MnIrSi [Pnma] by DFT-PBE → a 6.038 angstrom, cell length b 3.857 angstrom, c lattice constant 7.239 angstrom, theoretical density 10.85 g cm⁻³, mean nearest-neighbor separation 2.443 angstrom, minimum atomic pair distance r_min 2.356 angstrom
MnCoNi6 [P4/mmm] by DFT-PBEsol → a 3.486 angstrom, c lattice constant 7.005 angstrom, theoretical density 9.089 g cm⁻³, mean nearest-neighbor separation 2.448 angstrom, average distance d_avg from Co to the 12 nearest atoms 2.450 angstrom
orthorhombic RuB2 by DFT-r2SCAN → a 2.867 angstrom, cell length b 4.643 angstrom, c lattice constant 4.039 angstrom; vs experiment: a = 2.867 Å (Quoted from Roof and Kempter, on the paper's own axes)
ordered Zr0.25Ti0.75O2 [No. 6] by DFT-r2SCAN → a 6.040 angstrom, cell length b 3.799 angstrom, c lattice constant 9.194 angstrom
YInSc4N6 [Cmmm] by DFT (LDA) → a 4.545 angstrom, cell length b 13.63 angstrom, c lattice constant 4.545 angstrom
Hf3Zr2Se10 [P-3m1], Te substituting for Se (site 1 of 5), 1 in 30 by r²SCAN+D3(BJ) → a 3.772 angstrom, c lattice constant 31.12 angstrom, doped-site bond distance d_avg, averaged over the 3 nearest neighbours 2.873 angstrom, relative change in volume per atom 0.900 %
orthorhombic BaPbO3 by DFT-PBEsol → a 6.037 angstrom, cell length b 8.541 angstrom, c lattice constant 6.130 angstrom; vs experiment: a = 6.007, b = 8.476, c = 6.063 Å (diffraction, on the paper's own axes)
TaNbO5 [No. 1] by DFT-r2SCAN → a 7.020 angstrom, cell length b 7.148 angstrom, c lattice constant 7.233 angstrom
ordered Mo0.5W0.5S2 [No. 187], (0001) biaxial strain, ε∥ = +1.6% by rev-vdW-DF2 → a 3.219 angstrom, c lattice constant 12.28 angstrom
β-NiGa by DFT-PBE → a 2.921 angstrom; vs experiment: a = 2.879 Å (β, CsCl type)
In2Al3N5 [R-3m] by DFT-PBE → a 3.057 angstrom, c lattice constant 38.00 angstrom
GeSi4C4Sn [No. 8] by DFT-PBEsol → a 5.648 angstrom, cell length b 3.261 angstrom, c lattice constant 14.26 angstrom
ordered In0.6Al0.4Sb [No. 8] by DFT-PBEsol → a 7.794 angstrom, cell length b 4.526 angstrom, c lattice constant 18.56 angstrom, theoretical density 5.159 g cm⁻³, mean nearest-neighbor separation 2.733 angstrom, average distance d_avg from In to the 4 nearest atoms 2.796 angstrom
SbGaSe2Te [No. 160] by PBE+D3(BJ) → a 3.927 angstrom, c lattice constant 28.11 angstrom, theoretical density 6.331 g cm⁻³, mean nearest-neighbor separation 2.758 angstrom, mean spacing of neighbouring layers 9.369 angstrom
Sn3V2O8 [C2] by rev-vdW-DF2 → a 9.343 angstrom, cell length b 6.428 angstrom, c lattice constant 7.444 angstrom, theoretical density 4.838 g cm⁻³, mean nearest-neighbor separation 1.840 angstrom, cell angle beta (conventional cell) 115.9 deg
ordered IrGe0.5Si0.5 [No. 25] by DFT-PBE → a 2.920 angstrom, cell length b 3.802 angstrom, c lattice constant 5.228 angstrom, theoretical density 13.88 g cm⁻³, mean nearest-neighbor separation 2.506 angstrom, average distance d_avg from Ir to the 10 nearest atoms 2.731 angstrom
ordered TiSi0.5Ge0.5 [No. 12] by DFT-r2SCAN → a 5.746 angstrom, cell length b 7.532 angstrom, c lattice constant 2.870 angstrom
V5B2Si T2 phase, substitutional niobium on the vanadium site (Nb_V) (14-fold site), with 5% niobium by DFT-r2SCAN → a 5.797 angstrom, c lattice constant 10.74 angstrom, doped-site bond distance d_avg, averaged over the 14 nearest neighbours 2.574 angstrom, relative change in volume per atom 1.702 %
Sr2NCl [No. 166], substitutional oxygen on the nitrogen site (ON), sublattice concentration 1/7 by DFT-PBE → a 3.902 angstrom, c lattice constant 21.18 angstrom, doped-site bond distance d_avg, averaged over the 6 nearest neighbours 2.661 angstrom, relative change in volume per atom -1.211 %
CSi3 [No. 156] by DFT-PBEsol → a 3.361 angstrom, c lattice constant 5.924 angstrom
TaNb3AsP3 [Cm] by DFT-r2SCAN → a 11.99 angstrom, cell length b 3.355 angstrom, c lattice constant 6.755 angstrom
hexagonal antiperovskite NaBa3N by DFT-PBEsol → a 8.348 angstrom, c lattice constant 6.829 angstrom, theoretical density 3.618 g cm⁻³, mean nearest-neighbor separation 2.991 angstrom, minimum atomic pair distance r_min 2.692 angstrom; vs experiment: a = 8.441 Å
InAlO3 [P63/mmc], P substituting for O (4-fold site), 1 in 18 by DFT-r2SCAN → a 3.269 angstrom, c lattice constant 12.38 angstrom, average distance from the dopant atom to the nearest neighboring atom 2.238 angstrom, relative change in volume per atom 5.173 %
TaNSe [No. 129] by DFT-PBEsol → a 3.610 angstrom, c lattice constant 6.286 angstrom, theoretical density 11.11 g cm⁻³, mean nearest-neighbor separation 2.341 angstrom, average distance d_avg from Se to the 13 nearest atoms 2.930 angstrom
Mn3Fe3Ge2 [No. 38] by DFT-PBE → a 4.167 angstrom, cell length b 5.156 angstrom, c lattice constant 8.908 angstrom
W3MoS4Se4 [No. 187] by PBE+D3(BJ) → a 3.211 angstrom, c lattice constant 24.89 angstrom
Ga3AlP3As [No. 160] by DFT-PBEsol → a 3.888 angstrom, c lattice constant 38.12 angstrom
GeSi2N4 [No. 6], substitutional antimony on the germanium site (SbGe) (site 2 of 2), sublattice concentration 1/4 by DFT-PBEsol (remark: doubtful) → a 7.748 angstrom, relative change in volume per atom 3.230 %
FePd4 [No. 166] by DFT-PBE → a 2.767 angstrom, c lattice constant 33.51 angstrom
inverse perovskite Sr3PbO by DFT-PBE → a 5.203 angstrom; vs experiment: a = 5.15 Å (diffraction)
orthorhombic tridymite (SiO2) [C2221] by DFT-PBEsol → a 4.978 angstrom, cell length b 8.838 angstrom, c lattice constant 8.289 angstrom, theoretical density 2.189 g cm⁻³, mean nearest-neighbor separation 1.611 angstrom, minimum atomic pair distance r_min 1.606 angstrom; vs experiment: a = 5.034, b = 8.755, c = 8.212 Å (diffraction, on the paper's own axes), density 2.26 g/cm³ (α-tridymite)
PtCuAl3 [P-3m1], Pb substituting for Al (next to 6 Al, 1 Cu and 4 Pt), 1 in 18 by DFT-PBE → a 4.273 angstrom, c lattice constant 10.26 angstrom, doped-site bond distance d_avg, averaged over the 11 nearest neighbours 2.935 angstrom, relative change in volume per atom 2.790 %